{"formula": "NaInSi2O6 pyroxene", "observed": "volume 11.59 Å³/atom (diffraction)", "xc": "r²SCAN", "volume per atom [Å3/atom]": 11.7}
{"formula": "NaLiZnTe2", "sg": "P2/m, No. 10", "xc": "r²SCAN+rVV10", "total magnetic moment per atom [μ_B/atom]": 0.00}
{"formula": "MnCo", "sg": "P4/mmm", "xc": "r²SCAN", "E_form [eV/atom]": -0.07}
{"formula": "ordered AlAs0.5P0.5", "sg": "I-42d, No. 122", "case": "temperature: 300", "xc": "PET-OMAD, anharmonic (SCPH), on a structure that the potential relaxed and DFT didn't", "MLIP-based SCPH anharmonicity σ at room temperature excluding zero-point fluctuations": 0.17}
{"formula": "CsK2Au7", "sg": "Amm2, No. 38", "xc": "r²SCAN", "volume per atom [Å3/atom]": 27.3}
{"formula": "chalcopyrite BeSnAs2", "xc": "r²SCAN", "ρ_calc [g/cm^3]": 5.18, "ΔE vs. competing phases [meV per atom]": -73, "atomisation energy per atom [eV/atom]": 3.45}
{"formula": "Nd2Mn3Cu9As7", "sg": "P-6, No. 174", "xc": "r²SCAN, by a search for non-collinear orders", "remark": "4f moments left out", "net moment μ_net with unconstrained spin directions [μB per formula unit]": 0.00}
{"formula": "Ti3CN2", "sg": "P-3m1", "xc": "r²SCAN", "volume per atom [Å3/atom]": 9.7}
{"formula": "BaV10O15", "sg": "Cmce", "observed": "volume 10.47 Å³/atom (diffraction)", "xc": "r²SCAN+U", "volume per atom [Å3/atom]": 10.8}
{"formula": "(1 0 4)-oriented SrCoN surface", "sg": "P4_2/mmc, No. 131", "xc": "r²SCAN", "γ_surf [J/m^2]": 1.10}
{"formula": "CaAg", "sg": "Cmcm, No. 63", "xc": "derived from r²SCAN and from the RPA on the volume (on r²SCAN's orbitals)", "RPA contraction [%]": 1.1}
{"formula": "Fe4Co", "sg": "I4/m, No. 87", "xc": "r²SCAN", "ρ_calc [g/cm^3]": 8.12, "ΔE vs. competing phases [meV per atom]": -1, "atomisation energy per atom [eV/atom]": 4.78, "DOS at EF [per eV per atom]": 0.46}
{"formula": "K2NaMnF6", "sg": "I4/mmm, No. 139", "xc": "r²SCAN+U", "modulus of rigidity [GPa]": 22, "modulus of elasticity in tension [GPa]": 57}
{"formula": "ZrNbGa", "sg": "P6_3/mmc, No. 194", "case": "double counting: fixed, bands: pbesol, kelvin: 600", "xc": "PBEsol+DMFT at 600 K with a fixed double counting", "magnetic-ion PDOS normalized to the total DOS at the poorer DMFT gap edge (0 when the gap is absent or determined by a wide band) [%]": 0.00}
{"formula": "Li2SrCl4", "sg": "I-4, No. 82", "xc": "r²SCAN", "volume per atom [Å3/atom]": 23.2}
{"formula": "zinc-blende InAs", "sg": "F-43m", "observed": "density 5.68 g/cm³ (300 K), cohesive energy 3.1 eV per atom (298 K)", "xc": "r²SCAN+rVV10", "ρ_calc [g/cm^3]": 5.60, "ΔE vs. competing phases [meV per atom]": -273, "atomisation energy per atom [eV/atom]": 3.21}
{"formula": "BaYFe2O5", "sg": "Pmma, No. 51", "observed": "BaYFe2O5 (P4/mmm): Néel temperature 425 K", "xc": "HSE06 fit to orders, Monte Carlo", "remark": "classical, and 553 K with the quantum factor", "Néel temperature from HSE06 energy mapping [K]": 384}
{"formula": "MgNi2O4", "sg": "I4_1/amd, No. 141", "xc": "r²SCAN+U", "volume per atom [Å3/atom]": 10.0}
{"formula": "ErAgTe2", "sg": "P-42_1m, No. 113", "xc": "HSE06+D3", "remark": "4f moments left out", "total magnetic moment per atom [μ_B/atom]": 0.00}
{"formula": "LiMgAs", "sg": "F-43m", "xc": "AFQMC on the volume (with the RPA's size correction)", "B0 (AFQMC) [GPa]": 50.5, "AFQMC equilibrium volume [Å3/atom]": 19.51, "auxiliary-field quantum Monte Carlo correction to the volume [%]": -0.1}
{"formula": "MnP4O11", "sg": "P2_1/c, No. 14", "xc": "r²SCAN+U", "bulk modulus B [GPa]": 37}
{"formula": "orthorhombic gallium sesquiselenide", "sg": "Imm2, No. 44", "xc": "r²SCAN+rVV10", "total magnetic moment per atom [μ_B/atom]": 0.00}
{"formula": "rock-salt nickelous oxide", "observed": "band gap 4.2 eV (probably optical gap)", "xc": "G0W0 from HSE06", "smallest direct QP gap between same-spin bands from one-shot GW on HSE06 [eV]": 5.37, "CBM spin splitting ΔE_CBM (G₀W₀/HSE06) [eV]": 0.00, "HSE06+G0W0 band gap [eV]": 5.00, "splitting between majority- and minority-spin valence band edges in HSE06-based G0W0 [eV]": 0.00}
{"formula": "τ-manganese aluminum", "case": "double counting: fixed, bands: r2scan, kelvin: 600", "xc": "r²SCAN+DMFT at 600 K with a fixed double counting, paramagnetic", "DMFT gap in the paramagnetic phase [eV]": 0.0, "largest long-lived local moment of the paramagnet along a single axis from dynamical mean-field theory [Bohr magnetons]": 2.36, "largest equal-time local moment along one axis in DMFT [Bohr magnetons]": 2.82}
{"formula": "HoFe2Al", "sg": "R-3m, No. 166", "xc": "r²SCAN", "remark": "4f moments left out", "total magnetic moment per atom [μ_B/atom]": 0.00}
{"formula": "(2 1 -1)-oriented Ag2Au2In surface", "sg": "C2/m, No. 12", "xc": "r²SCAN", "work function Φ [eV]": 4.63}
{"formula": "TiFeSb", "sg": "F-43m", "case": "temperature: 1600", "xc": "PET-OMat, by classical dynamics", "average coefficient of linear thermal expansion between 300 K and 1600 K from MD simulations using a universal machine-learning potential [10⁻⁶/K]": 10.8}
{"formula": "Lu2MnSe4", "sg": "Fd-3m, No. 227", "xc": "r²SCAN", "E_form [eV/atom]": -1.76}
{"formula": "LaCu3Cr4O12", "sg": "Im-3", "xc": "r²SCAN+U", "E_form [eV/atom]": -1.97}
{"formula": "Re2Ir3Al", "sg": "Cmmm, No. 65", "xc": "r²SCAN", "volume per atom [Å3/atom]": 14.4}
{"formula": "KCu4P2", "sg": "R-3m, No. 166", "case": "NSP calculation", "xc": "r²SCAN", "bulk modulus B [GPa]": 71}
{"formula": "(10-12)-oriented YGa2 surface", "sg": "P6/mmm, No. 191", "xc": "r²SCAN", "work function Φ [eV]": 3.54}